Simulation summary

Q: What does HSE06 give for a neutral O monovacancy (VO) (site 2 of 3) in GeSi<sub>2</sub>O<sub>6</sub> (C2, no. 5) (simulation box of 36 atoms)?
A: The theoretical largest energy gap near the Fermi level is 6.040 eV and the theoretical E<sub>gap</sub> (HOMO-LUMO) is 6.040 eV.

Task: estimate the PBE result for AgLiTa<sub>2</sub>O<sub>6</sub> (R3, no. 146).
Answer: theoretical largest energy gap near the Fermi level 2.367 eV and theoretical E<sub>gap</sub> (HOMO-LUMO) 2.367 eV

Task: estimate the r2SCAN result for Zn replacing Al (ZnAl) in BAlP<sub>2</sub> (P-4m2, no. 115) (sublattice concentration 1/8).
Answer: theoretical largest energy gap near the Fermi level 0.693 eV and theoretical E<sub>gap</sub> (HOMO-LUMO) 0.000 eV

Q: What does vdW-DF2 give for SnC<sub>3</sub>O<sub>8</sub> (C2, no. 5)?
A: The theoretical largest energy gap near the Fermi level is 2.821 eV and the theoretical E<sub>gap</sub> (HOMO-LUMO) is 2.821 eV.

Task: estimate the r2SCAN result for ordered Ga<sub>0.5</sub>Al<sub>0.5</sub>N (P3m1, no. 156).
Answer: theoretical largest energy gap near the Fermi level 2.877 eV and theoretical E<sub>gap</sub> (HOMO-LUMO) 2.877 eV

Q: What does LAK give for a neutral Si monovacancy (VSi) (4-fold site) in Ge<sub>2</sub>SiN<sub>4</sub> (R3m, no. 160) (simulation box of 28 atoms)?
A: The theoretical largest energy gap near the Fermi level is 0.910 eV and the theoretical E<sub>gap</sub> (HOMO-LUMO) is 0.463 eV.

Task: estimate the HSE06 result for Si substituting for Sc in a sheet of ScTeCl (under +1% of biaxial strain in its plane, 25% Si) (remark: doubtful: the run may have ended in a false, metastable or unconverged electronic or spin state).
Answer: theoretical largest energy gap near the Fermi level 0.287 eV, theoretical E<sub>gap</sub> (HOMO-LUMO) 0.000 eV, net spin magnetization integrated over the cell 0.500 μ_B and maximum site-projected spin moment 0.131 μ_B

In the lab, Mg0.5Zn0.5O (alloy) shows a band gap of 4.5 eV (film).
Task: estimate the HSE06@PBE result for ordered Mg<sub>0.5</sub>Zn<sub>0.5</sub>O (R3m, no. 160).
Answer: theoretical largest energy gap near the Fermi level 3.350 eV and theoretical E<sub>gap</sub> (HOMO-LUMO) 3.350 eV

Task: estimate the HSE06 result for YSc<sub>2</sub>Ga<sub>2</sub>N<sub>5</sub> (R-3m, no. 166).
Answer: theoretical largest energy gap near the Fermi level 2.089 eV and theoretical E<sub>gap</sub> (HOMO-LUMO) 2.089 eV

As measured, undoped GaN (hexagonal, P63mc) has a band gap of 3.44 eV (298 K).
Q: What does rSCAN give for a neutral Ga monovacancy (VGa) in wurtzite GaN (P6<sub>3</sub>mc, no. 186) (simulation box of 36 atoms)?
A: The theoretical largest energy gap near the Fermi level is 1.451 eV and the theoretical E<sub>gap</sub> (HOMO-LUMO) is 0.319 eV.

Q: What does HSE06 give for a neutral Li interstitial defect (Li<sub>i</sub>) in Ba<sub>4</sub>Ti<sub>2</sub>PtO<sub>10</sub> (Cmce, no. 64) (simulation box of 34 atoms) (remark: doubtful)?
A: The theoretical largest energy gap near the Fermi level is 2.096 eV.

Task: estimate the HSE06 result for GeSi<sub>2</sub> (P3m1, no. 156).
Answer: theoretical largest energy gap near the Fermi level 1.197 eV and theoretical E<sub>gap</sub> (HOMO-LUMO) 1.197 eV

In experiments on Ba2CaWO6 (I4/m), the optical gap is 3.6 eV (at room temperature, from the onset of optical absorption).
Task: estimate the r2SCAN result for Ba2CaWO6 (I4/m).
Answer: theoretical largest energy gap near the Fermi level 3.254 eV and theoretical E<sub>gap</sub> (HOMO-LUMO) 3.254 eV

Experimentally, WO3 (P21/c) has a band gap of 2.7 eV (n-type).
Task: estimate the WC result for a neutral W self-interstitial (W<sub>i</sub>) in cubic WO<sub>3</sub> (simulation box of 32 atoms) (remark: doubtful: the moment doesn't fit the electron count, so bands are partly filled on this k-mesh).
Answer: theoretical largest energy gap near the Fermi level 0.721 eV and theoretical E<sub>gap</sub> (HOMO-LUMO) 0.000 eV

Q: What does PBEsol+D3(BJ) give for Sb replacing Zn (SbZn) (4-fold site) in Zn<sub>2</sub>Sn<sub>3</sub>O<sub>8</sub> (P6<sub>3</sub>mc, no. 186) (sublattice concentration 1/4)?
A: The theoretical largest energy gap near the Fermi level is 0.465 eV and the theoretical E<sub>gap</sub> (HOMO-LUMO) is 0.000 eV.

Task: estimate the PBE+D3(BJ) result for Al4Te2SeS (P3m1).
Answer: theoretical largest energy gap near the Fermi level 0.925 eV and theoretical E<sub>gap</sub> (HOMO-LUMO) 0.925 eV

As measured, undoped CdS (wurtzite, P63mc) has a band gap of 2.42 eV (at Γ).
Q: What does PBE give for Br substituting for S in wurtzite CdS (P63mc) (under +0.75% of biaxial strain in the (0001) plane, 1 in 18)?
A: The theoretical largest energy gap near the Fermi level is 1.018 eV and the theoretical E<sub>gap</sub> (HOMO-LUMO) is 0.000 eV.

Task: estimate the HSE06@PBE result for In replacing Al (InAl) (site 1 of 4) in ordered Ga<sub>0.2</sub>Al<sub>0.8</sub>P (Cm, no. 8) (sublattice concentration 1/12).
Answer: theoretical largest energy gap near the Fermi level 2.233 eV and theoretical E<sub>gap</sub> (HOMO-LUMO) 2.233 eV

Task: estimate the HSE06 result for a neutral F monovacancy (VF) (site 3 of 4) in Na<sub>4</sub>CuPdF<sub>8</sub> (P-1, no. 2) (simulation box of 28 atoms) (remark: doubtful).
Answer: theoretical largest energy gap near the Fermi level 2.509 eV

Task: estimate the WC result for a neutral Al-on-Ga antisite in GaAlSb2 (P-4m2) (32-atom cell).
Answer: theoretical largest energy gap near the Fermi level 0.754 eV and theoretical E<sub>gap</sub> (HOMO-LUMO) 0.754 eV

Task: estimate the HSEsol result for SnGeSiN<sub>4</sub> (Pm, no. 6).
Answer: theoretical largest energy gap near the Fermi level 2.793 eV and theoretical E<sub>gap</sub> (HOMO-LUMO) 2.793 eV

Q: What does RPBE give for N replacing O (NO) (site 4 of 4) in PbGe<sub>2</sub>SiO<sub>8</sub> (C2, no. 5) (12.5% N substitution)?
A: The theoretical largest energy gap near the Fermi level is 1.831 eV and the theoretical E<sub>gap</sub> (HOMO-LUMO) is 1.265 eV.

Task: estimate the SCAN result for C replacing N (CN) (next to 3 Si) in ordered Ge<sub>1.5</sub>Si<sub>1.5</sub>N<sub>4</sub> (P-6, no. 174) (sublattice concentration 1/16).
Answer: theoretical largest energy gap near the Fermi level 1.350 eV and theoretical E<sub>gap</sub> (HOMO-LUMO) 1.350 eV

Task: estimate the LAK result for neutral antisite Nb on the Y sublattice (NbY) (site 2 of 2) in ordered YTa<sub>0.5</sub>Nb<sub>0.5</sub>O<sub>4</sub> (C2, no. 5) (simulation box of 24 atoms).
Answer: theoretical largest energy gap near the Fermi level 2.702 eV and theoretical E<sub>gap</sub> (HOMO-LUMO) 0.549 eV